[r²SCAN] tetragonal CGe2PuTc2 in P4/mmm: Pu 6d orbital occupancy per atom = 2.3, Pu 5f orbital occupancy per atom = 5.5, barycentre of the filled part of the Pu 5f band referenced to the Fermi energy = -0.95 eV, Tc 4d orbital occupancy per atom = 6.0, barycentre of the filled part of the Tc 4d band referenced to the Fermi energy = -2.99 eV, Ge 4s orbital occupancy per atom = 1.2
[r2SCAN+U] MgFeAs2O7 in P21/c: electron effective mass = 0.44 mₑ
[r2SCAN+rVV10] tetragonal AgAt2Tl in I4/mcm: electron density-of-states effective mass = 0.36 mₑ, conduction-band effective DOS at 300 K = 5.4e+18 cm⁻³, spacing of the two lowest CBs = 1.16 eV, valence-band hole effective mass = 0.84 mₑ, density-of-states mass md* for holes = 0.73 mₑ, Nv at 300 K = 1.6e+19 cm⁻³
[r2SCAN+rVV10] K2MnZr3S8 in R3m: magnitude of e²qQ/h at the Zr site = 9.70 MHz, maximum zirconium nuclear quadrupole resonance (NQR) frequency = 2.91 MHz
[r²SCAN] monoclinic CoLa4Sn2 in P21/m: formation energy from the elements = -0.6 eV per atom
[r2SCAN+rVV10] tetragonal As2BiSr4 in I-42d: theoretical energy band gap = 0.0 eV
[r²SCAN] KEuW2O8 in C2/c: atomic volume = 14 Å^3/atom; vs experiment: volume 13.38 Å³/atom (diffraction)
[r²SCAN] tetragonal InRuScY in P4mm: electric field gradient Vzz at Y = -0.75 ×10²¹ V/m², quadrupole asymmetry parameter for yttrium = 0.00, electric field gradient Vzz at Sc = 1.73 ×10²¹ V/m², quadrupole asymmetry parameter for scandium = 0.00, magnitude of e²qQ/h at the Sc site = 9.19 MHz, maximum scandium nuclear quadrupole resonance (NQR) frequency = 1.97 MHz
[r2SCAN+rVV10 shifted to the HSE06 gap] TlPbPuBr6 in P-31c: refractive index n (λ → ∞) = 1.88, high-frequency dielectric constant = 3.54, optical constant n at 589 nm = 1.92, optical anisotropy Δn in the long-wavelength limit = 0.040, birefringence at 589 nm = 0.044, V-number = 30
[r²SCAN] orthorhombic Al3InLa in Imma: resistivity–mean free path product along the worst axis = 26.2 ×10⁻¹⁶ Ω m²
[r²SCAN] hexagonal As2CoTi6 in P-62m: electric field gradient Vzz at Co = 9.29 ×10²¹ V/m², quadrupole asymmetry parameter for cobalt = 0.00, magnitude of e²qQ/h at the Co site = 94.3 MHz, maximum cobalt nuclear quadrupole resonance (NQR) frequency = 20.2 MHz, electric field gradient Vzz at As = 0.95 ×10²¹ V/m², quadrupole asymmetry parameter for arsenic = 0.10
[r2SCAN+rVV10] triclinic C10H9NO5S in P-1: NN C–H separation = 1.08 Å, NN C–O separation = 1.20 Å, NN C–C separation = 1.38 Å, NN C–N separation = 1.39 Å, NN O–S separation = 1.44 Å